Simulation summary

3C-barium ruthenate / LDA+SOC / magnetic moment: 0.23 μB per atom [expt.: saturation moment per atom 0.16 μB (3C cubic perovskite)]
GdLaPd4 (F-43m) / DFT (PBEsol) / magnetic moment: 1.17 μB per atom